Calculated properties

At the PBE level, SrCoOS [Pmmm] (at 4 GPa) shows a unit cell dimension a of 3.896 Å, a cell parameter along the b axis of 4.028 Å, a cell parameter along the c axis of 4.438 Å, a mass density of 4.639 g/cm3, a ⟨dNN⟩ of 2.229 Å and a d_min(S–first shell) of 2.219 Å.
According to r2SCAN, CuIn2SnO6 [P-6m2] (at 10 GPa) has a unit cell dimension a of 3.482 Å, a cell parameter along the c axis of 11.35 Å, a mass density of 7.080 g/cm3, a ⟨dNN⟩ of 1.982 Å, a d_min(Cu–first shell) of 1.893 Å and a maximum distance from Cu to its first-shell neighbors of 2.010 Å.
At the PBE level, half-Heusler LuNiSb [F-43m] shows a unit cell dimension a of 6.279 Å, a mass density of 9.536 g/cm3 and a ⟨dNN⟩ of 2.719 Å. Experimentally, it has a = 6.219 Å (diffraction).
According to r2SCAN, Ru5Rh [C2/m] (biaxially strained by +2.4% in the (001) plane) has a unit cell dimension a of 14.27 Å, a cell parameter along the b axis of 2.744 Å, a cell parameter along the c axis of 4.611 Å, a mass density of 11.91 g/cm3, a ⟨dNN⟩ of 2.667 Å and a d_min(Rh–first shell) of 2.683 Å.
According to rVV10, Mn2SbPSe6 [R3] (biaxially strained by +2.4% in the (0001) plane) has a unit cell dimension a of 6.717 Å, a cell parameter along the c axis of 19.09 Å, a mass density of 4.920 g/cm3, a ⟨dNN⟩ of 2.471 Å, a d_min(Se–first shell) of 2.320 Å and a maximum distance from Se to its first-shell neighbors of 2.775 Å.
According to r2SCAN, cubic spinel CdCr2O4 (spin polarisation off) has a unit cell dimension a of 8.522 Å, a mass density of 6.018 g/cm3 and a ⟨dNN⟩ of 2.004 Å. In the lab, CdCr2O4 (Fd-3m) shows a density of 5790 kg/m³. In the lab, CdCr2O4 (H1_1 (spinel type), Fd-3m) shows a = 8.6 Å (diffraction).
According to PBEsol, Hf2Zr5N7 [C2/m] (biaxially strained by +1.2% in the (010) plane) has a unit cell dimension a of 10.79 Å, a cell parameter along the b axis of 3.178 Å, a cell parameter along the c axis of 9.731 Å, a mass density of 9.119 g/cm3, a ⟨dNN⟩ of 2.256 Å and a d_min(N–first shell) of 2.232 Å.
According to PBEsol, Fe6SnGe2Si3 [P3m1] has a unit cell dimension a of 4.993 Å, a cell parameter along the c axis of 7.596 Å, a mass density of 6.918 g/cm3 and a ⟨dNN⟩ of 2.389 Å.